PBE predicts that Cd<sub>2</sub>SbCl (No. 166) has a density ρ of 5.711 g/cm3, a mean distance to the closest neighbouring atom of 2.985 Å, a unit-cell edge length a of 4.344 Å, a c-axis length of 20.39 Å and an average distance from the Sb site to its 6 nearest neighbors of 2.937 Å.

PBE predicts that C<sub>5</sub>Si (No. 156) (-1.5% (0001) biaxial strain) has a harmonic mean of the directional hole effective masses of 0.539 m₀.

PBEsol predicts that ZrNiGe (No. 216) (in the TiNiGe lattice) has a mean distance to the closest neighbouring atom of 2.421 Å and an average distance from the Zr site to its 4 nearest neighbors of 2.421 Å.

PBE predicts that MgGeN2 (R3m) (-1% biaxial strain in the (0001) plane) has an elastic strain energy of 2.508 meV atom⁻¹ and a mean biaxial stress (tension positive) of -3.234 GPa.

Experiment gives unstrained AlAs (zincblende, F-43m) a smallest direct gap of 3.03 eV (300 K, excitonic gap, high impurity content, photoluminescence). GW (G0W0 from LDA) gives zinc-blende aluminum arsenide (-2% (001) biaxial strain) a calculated direct band gap of 2.682 eV.

Measurements on BN (hexagonal (layered), P63/mmc) find a smallest direct gap of 6.42 eV (film, 300 K, photocurrent excitation spectroscopy). GW (G0W0 from PBE) gives hexagonal boron nitride (-1% (0001) biaxial strain) a calculated direct band gap of 5.253 eV.

rev-vdW-DF2 predicts that Zr<sub>2</sub>Si<sub>3</sub>C<sub>3</sub>Sn<sub>2</sub> (No. 156) (in the Ge<sub>2</sub>Si<sub>3</sub>C<sub>3</sub>Sn<sub>2</sub> lattice) has a mean distance to the closest neighbouring atom of 2.114 Å and a mean first-shell distance at the Zr site of 2.737 Å.

PBE predicts that Ge3Sn (P-3m1) has a lowest optical-branch frequency at the BZ center (negative for an imaginary mode) of 36.71 1/cm.

PBEsol predicts that Ba<sub>3</sub>ZrRu<sub>2</sub>O<sub>9</sub> (No. 194) (-3.6% (0001) biaxial strain) has an ε<sub>⊥</sub> (normal to the (0001) plane) of 2.682 %.

PBEsol gives CuPt-type InAlP<sub>2</sub> a static ε<sub>r</sub> of 12.0.

In experiments on LaScO3 (Pnma), the band gap is 6.0 eV (onset of optical conductivity). PBEsol predicts that cubic perovskite LaScO3 (Pm-3m) has a calculated energy band gap of 2.76 eV.

r²SCAN predicts that Sn<sub>4</sub>Se<sub>3</sub>Te (No. 99) (in the Pb<sub>4</sub>Se<sub>3</sub>Te lattice) (remark: doubtful: the gap is so narrow that the bands may be inverted) has a harmonic mean of the directional hole effective masses of 0.140 m₀.

PET-MAD-S 1.6+D3(BJ) (machine-learned potential) gives Rb<sub>2</sub>MgZnF<sub>6</sub> (No. 123) a formation energy of -3.24 eV/atom.

PBEsol gives SSeSn<sub>4</sub>Te<sub>2</sub> (P2/m) a G<sub>H</sub> of 30.94 GPa, a Young's modulus E in the Hill approximation of 77.52 GPa, a polycrystalline Poisson's ratio ν (Hill average) of 0.253, a longitudinal wave speed c<sub>L</sub> in a polycrystal of 3.864 km/s, a transverse sound velocity v<sub>t</sub> of the polycrystalline aggregate of 2.222 km/s and a Debye characteristic temperature from elastic data of 242.3 K.

r²SCAN gives NaV<sub>2</sub>O<sub>4</sub> (No. 59) a magnetic moment per atom of 0.43 Bohr magnetons per atom.

r²SCAN gives TiVMnRu (P4mm) a D(E) averaged from about 0.2 eV below to about 0.2 eV above E<sub>F</sub> of 0.254 states/eV per atom and a ⟨v<sub>F</sub>⟩ of 4.592 10⁵ m/s.

MACE-MPA-0 (machine-learned potential) gives Li2AuSb (F-43m) (+0.8% uniaxial strain along [111]) an elastic strain energy of 0.332 meV atom⁻¹ and a σ (uniaxial, tension positive) of 0.730 GPa.

WC predicts that B11 TiCu (-1% (100) biaxial strain) (remark: doubtful: it includes the strain energy of another functional's geometry) has an elastic strain energy of 1.338 meV atom⁻¹.

non-SCC DFTB (tight binding) gives alpha-quartz SiO2 (P3221) a ΔE relative to Cmce of -19.00 meV atom⁻¹.

SevenNet-l3i5 (machine-learned potential) predicts that Hf3Zr3O2 (C2) has a formation energy of -1.37 eV/atom.

PBEsol predicts that icosahedral boron arsenide (B<sub>6</sub>As) (remark: without LO-TO splitting) has a highest optical phonon frequency at Γ of 1018 1/cm.

MACE-MPA-0 (machine-learned potential) gives ZrTa<sub>2</sub>Ge<sub>2</sub>Si<sub>4</sub> (No. 5) (remark: without LO-TO splitting) a highest optical phonon frequency at Γ of 344 1/cm.

PBEsol predicts that HfTa3Si4 (Pmmm) (at 10 GPa) has a D(E) averaged from about 0.2 eV below to about 0.2 eV above E<sub>F</sub> of 0.396 states/eV per atom.

r²SCAN gives Si<sub>2</sub>GeO<sub>6</sub> (No. 21) (-1% (001) biaxial strain) (remark: doubtful) a harmonic mean of the directional hole effective masses of 2.633 m₀.